crystal	space group	case	method	remark	highest zone-center phonon frequency [cm-1]	experimental value
HgZn3S4	P3m1	-	PET-OMat-S+D3(BJ) (machine-learned potential)	without LO-TO splitting	345	-
CuGaSTe	R3m, no. 160	+1% [0001] uniaxial strain	PET-MAD-S 1.6 (machine-learned potential)	without LO-TO splitting	376	-
AlN	F-43m, no. 216	+2% (111) biaxial strain	vdW-DF-C09	without LO-TO splitting	632	AlN (F-43m): highest zone-centre phonon = 646 cm⁻¹ (film, infrared spectroscopic ellipsometry)
YHf2Nb	Pmm2, no. 25	-	PET-OMat-S (machine-learned potential)	without LO-TO splitting	156	-
MoCo2	Fd-3m, no. 227	-	GGA-PBEsol	without LO-TO splitting	416	-
CoFeN2	P-4m2	+1.6% biaxial strain in the (001) plane	GGA-PBEsol	without LO-TO splitting	665	-
YSc2In2N5	Imm2, no. 44	-	MACE-MPA-0 (machine-learned potential)	without LO-TO splitting	560	-
PbFCl	F-43m, no. 216	-	LDA	without LO-TO splitting	211	-
ordered Mg0.25Cd0.25Zn0.5O	Pm, no. 6	-	MACE-MPA-0 (machine-learned potential)	without LO-TO splitting	559	-
LiZn	P4/mmm, no. 123	-	LDA	without LO-TO splitting	378	-
Ca2TiSnO6	Fm-3m, no. 225	-	GGA-PBEsol	without LO-TO splitting	870	-
Al2NP	R3m, no. 160	-2% (0001) biaxial strain	PET-OMat-S+D3(BJ) (machine-learned potential)	without LO-TO splitting	663	-
Au3Cu	Pm-3m	+1% uniaxial strain along [001]	r²SCAN	without LO-TO splitting	158	-
Sr2TiRuO6	I4/m	-	GGA-PBE	without LO-TO splitting	766	-
ordered W0.5Mo0.5O2	P-6m2, no. 187	uniaxially strained by +1% along [1-100], zero transverse strain	PBE+D3(BJ)	without LO-TO splitting	714	-
ordered Cd0.5Hg0.5Te	P-4m2, no. 115	+1% (100) biaxial strain	GGA-PBEsol	without LO-TO splitting	144	-
GaSBr	-	atomically thin sheet	PET-MAD-S 1.6 (machine-learned potential)	without LO-TO splitting	377	-
Fe3GeS4O	P-6m2, no. 187	-	PET-OMat-S (machine-learned potential)	without LO-TO splitting	734	-
2H-CuAlO2	-	-	GGA-PBEsol	without LO-TO splitting	838	CuAlO2 (rhombohedral delafossite, R-3m): highest zone-centre phonon = 767.2 cm⁻¹ (Raman spectroscopy)
Pt3Te2	-	atomically thin sheet, -1% equibiaxial in-plane strain	PET-OMat-S (machine-learned potential)	without LO-TO splitting	178	-
Bi2SSeTe	-	atomically thin sheet, -1.5% equibiaxial in-plane strain	r²SCAN	without LO-TO splitting	239	-
YZrCl2	-	atomically thin sheet, +1.2% equibiaxial in-plane strain	GGA-PBE	without LO-TO splitting	286	-
cubic RbCdF3	-	-	r²SCAN	without LO-TO splitting	421	-
Sr2PbNbO6	P4/mmm	-	GGA-PBEsol	without LO-TO splitting	739	-
ordered In0.5Ga0.5P	P3m1, no. 156	-	PBEsol+D3	without LO-TO splitting	363	In0.5Ga0.5P (alloy, F-43m): highest zone-centre phonon = 372 cm⁻¹ (infrared transmission)
GeSSe	-	atomically thin sheet, -3% equibiaxial in-plane strain	MACE-MPA-0 (machine-learned potential)	without LO-TO splitting	325	-
tetragonal LaC2	I4/mmm	-0.8% uniaxial strain along [001]	WC	without LO-TO splitting	1651	-
L1₀-ordered AuAg	-	-	EAM (force field)	without LO-TO splitting	157	-
D022 VAl3	-	+3.6% (001) biaxial strain	PET-MAD-S 1.6 (machine-learned potential)	without LO-TO splitting	345	-
wurtzite ZnSe	P63mc	+1% biaxial strain in the (0001) plane	Stillinger-Weber (force field)	without LO-TO splitting	334	unstrained ZnSe (zinc blende, F-43m): highest zone-centre phonon = 205 cm⁻¹ (powder, 300 K, Raman scattering)
WCrB8	C2/m, no. 12	-	PET-OMat-S (machine-learned potential)	without LO-TO splitting	856	-
Zr4GeAlC2	P-6m2, no. 187	-	SevenNet-0 (machine-learned potential)	without LO-TO splitting	487	-